Computed values

## RbLiO (rubidium lithium oxide) (P6₃/mmc)
MACE-MPA-0 (machine-learned potential) results
polycrystalline shear modulus in the Voigt-Reuss-Hill approximation: 29.60 GPa
polycrystalline Young's modulus (Hill): 73.39 GPa
elastic stiffness constant C11: 95.93 GPa
elastic stiffness constant C12: 30.57 GPa
elastic stiffness constant C13: 20.61 GPa
elastic stiffness constant C33: 88.99 GPa

## rocksalt scandium(III) nitride (Fm3̄m)
MACE-MPA-0 (machine-learned potential) results
polycrystalline shear modulus in the Voigt-Reuss-Hill approximation: 164.3 GPa
polycrystalline Young's modulus (Hill): 383.8 GPa
elastic stiffness constant C11: 387.8 GPa
elastic stiffness constant C12: 94.82 GPa
elastic stiffness constant C44: 177.5 GPa
Hill-averaged Poisson ratio: 0.168

## Ba₂CsPCl₂ (P6̄m2)
SevenNet-l3i5 (machine-learned potential) results
polycrystalline shear modulus in the Voigt-Reuss-Hill approximation: 9.33 GPa
polycrystalline Young's modulus (Hill): 24.41 GPa
elastic stiffness constant C11: 31.59 GPa
elastic stiffness constant C12: 15.93 GPa
elastic stiffness constant C13: 11.89 GPa
elastic stiffness constant C33: 50.15 GPa

## rocksalt indium mononitride, in the ZrN lattice
BLYP results
polycrystalline shear modulus in the Voigt-Reuss-Hill approximation: 108.8 GPa
polycrystalline Young's modulus (Hill): 275.4 GPa
elastic stiffness constant C11: 322.0 GPa
elastic stiffness constant C12: 132.9 GPa
elastic stiffness constant C44: 119.5 GPa
Hill-averaged Poisson ratio: 0.266

## HfVB₂ (hafnium vanadium boride) (Pmc2₁)
PET-MAD-S 1.6 (machine-learned potential) results
polycrystalline shear modulus in the Voigt-Reuss-Hill approximation: 180.3 GPa
polycrystalline Young's modulus (Hill): 415.9 GPa
Hill-averaged Poisson ratio: 0.153
longitudinal wave speed c_L in a polycrystal: 6.825 km s⁻¹
isotropic aggregate V_S: 4.367 km s⁻¹
Debye characteristic temperature from elastic data: 641.8 K

## InGaPAs (Pmm2)
DFT-LDA results
polycrystalline shear modulus in the Voigt-Reuss-Hill approximation: 38.56 GPa
polycrystalline Young's modulus (Hill): 98.07 GPa

## RbKGe₂O₃ (R3̄m)
MACE-MPA-0 (machine-learned potential) results
polycrystalline shear modulus in the Voigt-Reuss-Hill approximation: 20.03 GPa
polycrystalline Young's modulus (Hill): 49.15 GPa
elastic stiffness constant C11: 91.82 GPa
elastic stiffness constant C12: 26.57 GPa
elastic stiffness constant C13: 8.39 GPa
elastic stiffness constant C33: 35.40 GPa

## Ag3Co3Sn2 (P4mm)
SevenNet-0 (machine-learned potential) results
polycrystalline shear modulus in the Voigt-Reuss-Hill approximation: 10.18 GPa
polycrystalline Young's modulus (Hill): 29.45 GPa
Hill-averaged Poisson ratio: 0.447
longitudinal wave speed c_L in a polycrystal: 3.357 km s⁻¹
isotropic aggregate V_S: 1.042 km s⁻¹
Debye characteristic temperature from elastic data: 139.3 K

## Al₄P₃N (P4̄3m)
GFN1-xTB (tight binding) results
polycrystalline shear modulus in the Voigt-Reuss-Hill approximation: 35.76 GPa
polycrystalline Young's modulus (Hill): 92.33 GPa
elastic stiffness constant C11: 107.3 GPa
elastic stiffness constant C12: 56.76 GPa
elastic stiffness constant C44: 45.14 GPa
Hill-averaged Poisson ratio: 0.291

## In₂GaAl₃Sb₆ (indium gallium aluminum antimonide) (P3m1)
GGA-PBE results
polycrystalline shear modulus in the Voigt-Reuss-Hill approximation: 24.01 GPa
polycrystalline Young's modulus (Hill): 60.73 GPa
elastic stiffness constant C11: 77.80 GPa
elastic stiffness constant C12: 29.93 GPa
elastic stiffness constant C13: 20.03 GPa
elastic stiffness constant C33: 91.46 GPa

## ScTaIn₂ intermetallic (Cmmm)
PET-OMat-S (machine-learned potential) results
polycrystalline shear modulus in the Voigt-Reuss-Hill approximation: 45.20 GPa
polycrystalline Young's modulus (Hill): 117.3 GPa
highest Gamma-point phonon wavenumber of the calculated cell: 248.0 1/cm
Hill-averaged Poisson ratio: 0.298
longitudinal wave speed c_L in a polycrystal: 4.160 km s⁻¹
isotropic aggregate V_S: 2.232 km s⁻¹

## YAl₄N₅ (yttrium aluminum nitride) (I4/m)
PET-OMAD-S (machine-learned potential) results
polycrystalline shear modulus in the Voigt-Reuss-Hill approximation: 144.6 GPa
polycrystalline Young's modulus (Hill): 359.9 GPa
elastic stiffness constant C11: 471.4 GPa
elastic stiffness constant C12: 145.6 GPa
elastic stiffness constant C13: 136.7 GPa
elastic stiffness constant C33: 352.9 GPa

## PbSnZr₂O₆ (lead tin zirconium oxide) (P4/mmm)
SevenNet-l3i5 (machine-learned potential) results
polycrystalline shear modulus in the Voigt-Reuss-Hill approximation: 68.23 GPa
polycrystalline Young's modulus (Hill): 178.2 GPa
elastic stiffness constant C11: 292.5 GPa
elastic stiffness constant C12: 83.26 GPa
elastic stiffness constant C13: 82.61 GPa
elastic stiffness constant C33: 293.1 GPa

## CaZnW2O8 (P2)
PET-OMAD-S (machine-learned potential) results
polycrystalline shear modulus in the Voigt-Reuss-Hill approximation: 29.10 GPa
polycrystalline Young's modulus (Hill): 80.46 GPa
Hill-averaged Poisson ratio: 0.383
longitudinal wave speed c_L in a polycrystal: 4.689 km s⁻¹
isotropic aggregate V_S: 2.044 km s⁻¹
Debye characteristic temperature from elastic data: 300.6 K

## Au (Fm-3m)
MACE-MPA-0 (machine-learned potential) results
polycrystalline shear modulus in the Voigt-Reuss-Hill approximation: 19.48 GPa
polycrystalline Young's modulus (Hill): 55.76 GPa
elastic stiffness constant C11: 151.0 GPa
elastic stiffness constant C12: 127.3 GPa
elastic stiffness constant C44: 27.17 GPa
Hill-averaged Poisson ratio: 0.431
measured: shear modulus 27.5 GPa, Young's modulus 77 GPa (298 K, commercial purity), C11 186 GPa (fcc, single crystal, 298 K), C12 162 GPa (fcc), C44 42.4 GPa (cubic, 298 K), Poisson's ratio 0.42 (fcc, as drawn)

## In₄SbAs₂P (P4̄2m)
PBE+D3 results
remark: doubtful
polycrystalline shear modulus in the Voigt-Reuss-Hill approximation: 22.83 GPa
polycrystalline Young's modulus (Hill): 59.51 GPa
elastic stiffness constant C11: 71.23 GPa
elastic stiffness constant C12: 39.76 GPa
elastic stiffness constant C13: 40.31 GPa
elastic stiffness constant C33: 70.47 GPa

## TiMoSi₂ (titanium molybdenum silicide) (Pmm2)
PET-OMat-S (machine-learned potential) results
polycrystalline shear modulus in the Voigt-Reuss-Hill approximation: 79.86 GPa
polycrystalline Young's modulus (Hill): 206.7 GPa
Hill-averaged Poisson ratio: 0.294
longitudinal wave speed c_L in a polycrystal: 6.945 km s⁻¹
isotropic aggregate V_S: 3.749 km s⁻¹
Debye characteristic temperature from elastic data: 509.6 K

## Pt3Cd (Pm-3m)
PET-OMAD-S (machine-learned potential) results
polycrystalline shear modulus in the Voigt-Reuss-Hill approximation: 57.18 GPa
polycrystalline Young's modulus (Hill): 156.3 GPa
elastic stiffness constant C11: 241.5 GPa
elastic stiffness constant C12: 172.9 GPa
elastic stiffness constant C44: 80.60 GPa
Hill-averaged Poisson ratio: 0.367

## BaMg₂Al₂ intermetallic (Cm)
PET-OMat-S (machine-learned potential) results
polycrystalline shear modulus in the Voigt-Reuss-Hill approximation: 16.34 GPa
polycrystalline Young's modulus (Hill): 41.93 GPa

## MgSnN2 (P3m1)
GGA-PBEsol results
remark: doubtful
polycrystalline shear modulus in the Voigt-Reuss-Hill approximation: 56.57 GPa
polycrystalline Young's modulus (Hill): 147.1 GPa
elastic stiffness constant C11: 214.7 GPa
elastic stiffness constant C12: 95.90 GPa
elastic stiffness constant C13: 71.43 GPa
elastic stiffness constant C33: 200.3 GPa

## Sn₃Ge₃Si₄ (Imm2)
SevenNet-0 (machine-learned potential) results
polycrystalline shear modulus in the Voigt-Reuss-Hill approximation: 18.59 GPa
polycrystalline Young's modulus (Hill): 50.32 GPa
Hill-averaged Poisson ratio: 0.353
empirically estimated Vickers hardness: 2.807 GPa
longitudinal wave speed c_L in a polycrystal: 4.268 km s⁻¹
isotropic aggregate V_S: 2.031 km s⁻¹

## PdAg₇ intermetallic (Pmm2)
EAM (force field) results
polycrystalline shear modulus in the Voigt-Reuss-Hill approximation: 32.51 GPa
polycrystalline Young's modulus (Hill): 88.54 GPa

## NaCl-type cadmium monosulfide
GGA-PBE results
polycrystalline shear modulus in the Voigt-Reuss-Hill approximation: 33.83 GPa
polycrystalline Young's modulus (Hill): 87.83 GPa
elastic stiffness constant C11: 120.0 GPa
elastic stiffness constant C12: 48.82 GPa
elastic stiffness constant C44: 32.69 GPa
measured: CdS (hexagonal, P63mc): shear modulus 15 GPa (polycrystal, 293 K), Young's modulus 42 GPa (polycrystal, 293 K)

## FeIr2Ni (P-6m2)
SevenNet-l3i5 (machine-learned potential) results
polycrystalline shear modulus in the Voigt-Reuss-Hill approximation: 94.91 GPa
polycrystalline Young's modulus (Hill): 259.6 GPa
elastic stiffness constant C11: 473.0 GPa
elastic stiffness constant C12: 284.3 GPa
elastic stiffness constant C13: 216.0 GPa
elastic stiffness constant C33: 557.1 GPa

## AlGa3N4 (Pm-3m)
SevenNet-0 (machine-learned potential) results
polycrystalline shear modulus in the Voigt-Reuss-Hill approximation: 107.1 GPa
polycrystalline Young's modulus (Hill): 285.7 GPa
elastic stiffness constant C11: 340.2 GPa
elastic stiffness constant C12: 260.7 GPa
elastic stiffness constant C44: 202.3 GPa
Hill-averaged Poisson ratio: 0.334

## NaCl-type copper monoxide
PET-OMat-S (machine-learned potential) results
polycrystalline shear modulus in the Voigt-Reuss-Hill approximation: 10.12 GPa
polycrystalline Young's modulus (Hill): 29.76 GPa
elastic stiffness constant C11: 174.3 GPa
elastic stiffness constant C12: 166.0 GPa
elastic stiffness constant C44: 17.99 GPa
Hill-averaged Poisson ratio: 0.471
measured: CuO (C2/c): shear modulus 47 GPa (polycrystal, measured elastic data extrapolated to full density), Young's modulus 125 GPa (polycrystal, measured elastic data extrapolated to full density), Poisson's ratio 0.31 (polycrystal, measured elastic data extrapolated to full density)

## titanium monoarsenide (TiAs) (Fm3̄m)
PET-MAD-S 1.6 (machine-learned potential) results
polycrystalline shear modulus in the Voigt-Reuss-Hill approximation: 71.97 GPa
polycrystalline Young's modulus (Hill): 177.4 GPa
elastic stiffness constant C11: 266.5 GPa
elastic stiffness constant C12: 32.46 GPa
elastic stiffness constant C44: 51.42 GPa

## ScGaAl2S6 (R3)
PET-MAD-S 1.6 (machine-learned potential) results
polycrystalline shear modulus in the Voigt-Reuss-Hill approximation: 39.18 GPa
polycrystalline Young's modulus (Hill): 103.2 GPa
elastic stiffness constant C11: 155.6 GPa
elastic stiffness constant C12: 72.72 GPa
elastic stiffness constant C13: 58.96 GPa
elastic stiffness constant C33: 152.9 GPa

## TaCoAl2 (P4/mmm)
PET-OMat-S (machine-learned potential) results
polycrystalline shear modulus in the Voigt-Reuss-Hill approximation: 78.09 GPa
polycrystalline Young's modulus (Hill): 201.0 GPa
elastic stiffness constant C11: 227.4 GPa
elastic stiffness constant C12: 132.8 GPa
elastic stiffness constant C13: 111.0 GPa
elastic stiffness constant C33: 248.8 GPa

## NbTa₂Si₆ (niobium tantalum silicide) (C222)
MACE-MPA-0 (machine-learned potential) results
polycrystalline shear modulus in the Voigt-Reuss-Hill approximation: 154.3 GPa
polycrystalline Young's modulus (Hill): 383.0 GPa

## InGaN₂ (indium gallium nitride) (Cm)
PET-OMAD-S (machine-learned potential) results
polycrystalline shear modulus in the Voigt-Reuss-Hill approximation: 70.78 GPa
polycrystalline Young's modulus (Hill): 183.7 GPa

## 2H-zinc monosulfide
GGA-PBE results
polycrystalline shear modulus in the Voigt-Reuss-Hill approximation: 25.19 GPa
polycrystalline Young's modulus (Hill): 66.66 GPa
elastic stiffness constant C11: 100.7 GPa
elastic stiffness constant C12: 48.76 GPa
elastic stiffness constant C13: 37.23 GPa
measured: shear modulus 33.3 GPa (single crystal), Young's modulus 87.3 GPa (single crystal), C11 131.2 GPa, C12 66.3 GPa, C13 50.9 GPa